Simulation summary

formula & space group & system & method & result & observed \\
\hline
Ga2GeO5 & No. 44 & - & r2SCAN & net magnetization 0.00 μ_B/atom & - \\
NiAs-type magnesium polonide & No. 194 & - & r²SCAN+rVV10 & mean atomic volume 28.5 A^3/atom & - \\
TiOsIr2 & P4/mmm & - & r2SCAN & ρ 18.07 g/cm³; ΔE vs. competing phases 90 meV/atom; cohesive energy (E_coh) 7.33 eV per atom; density of states at the Fermi level 0.85 per eV per atom & - \\
ZnCoAl4O8 & No. 216 & - & r²SCAN+U & largest atomic magnetic moment 2.49 μB; J_s 0.00 T; energy advantage of parallel spin alignment over the best alternative arrangement -3 meV per magnetic atom & - \\
Hf5BN4 & I4/m & - & r2SCAN & ω_p,mid/ω_p,max (principal values) 0.82; solar absorptance of a flat surface 35 %; visible light transmission (VLT) at 10 nm film thickness 64 %; plasmonic FOM (−Re ε/Im ε) at 633 nm 1.27; R(633 nm) 64 %; reflectance difference between polarizations at 633 nm 5 points & - \\
Cr5B3 & No. 140 & - & r2SCAN & mean atomic volume 9.0 A^3/atom & volume 9.91 Å³/atom (diffraction) \\
WS2 & P31m & - & HSE06 & computed minimum direct energy gap 1.10 eV & WS2 (phase not stated): smallest direct gap 1.93 eV (single crystal, 5 K, exciton transition at K point, optical absorption) \\
bixbyite dititanium trioxide & No. 206 & - & r²SCAN+U & computed minimum direct energy gap 0.57 eV & - \\
LiIn4AlSe3S5 & No. 160 & - & r²SCAN+rVV10 & net magnetization 0.00 μ_B/atom & - \\
Na2LuS2 & No. 164 & - & r²SCAN+rVV10 & rigidity modulus 16 GPa; E-modulus 39 GPa & - \\
In3TaS2 & No. 160 & - & r²SCAN+rVV10 & enthalpy of formation -0.67 eV per atom & - \\
barium metavanadate (BaV2O6) & No. 5 & - & r²SCAN+U & ρ 3.17 g/cm³; ΔE vs. competing phases 53 meV/atom & - \\
Sc3C4 & No. 87 & (001) surface plane & r2SCAN & surface energy per unit area 1.78 J m⁻² & - \\
Nd(OH)2F & P21/m & - & r²SCAN+rVV10 & ρ 5.18 g/cm³; ΔE vs. competing phases -5 meV/atom & - \\
Li3Cu3As2S8 & No. 81 & - & r2SCAN & net magnetization 0.00 μ_B/atom & - \\
Li2HfAs2 & No. 164 & - & r²SCAN+rVV10 & compression modulus 65 GPa & - \\
CsNdCuTe3 & No. 36 & - & optB86b-vdW & ρ 5.96 g/cm³; ΔE vs. competing phases 47 meV/atom; density of states at the Fermi level 0.50 per eV per atom & - \\
ScTe3 & No. 63 & - & r²SCAN+rVV10, for the best-conducting or the mean polarisation & lowest plasmon energy for the most conductive or the average polarisation 5.95 eV & - \\
Cs2LuGaO4 & No. 9 & - & r2SCAN & enthalpy of formation -2.42 eV per atom & - \\
Y2ZnAs4 & P-4m2 & (113) surface & PBEsol & WF 4.31 eV & - \\
bismuthyl iodate (BiO(IO3)) & No. 29 & (010) surface plane & r²SCAN+rVV10 & E_vac − E_VBM 6.13 eV & - \\
MgTi4O3 & No. 166 & (01-15) surface plane & r2SCAN & WF 3.73 eV & - \\
LiNiRhSb & No. 129 & (101) surface plane, NSP calculation & r2SCAN & surface energy per unit area 1.16 J m⁻² & - \\
CaTi2Ge2O9 & No. 167 & - & PBEsol & mean atomic volume 11.2 A^3/atom & - \\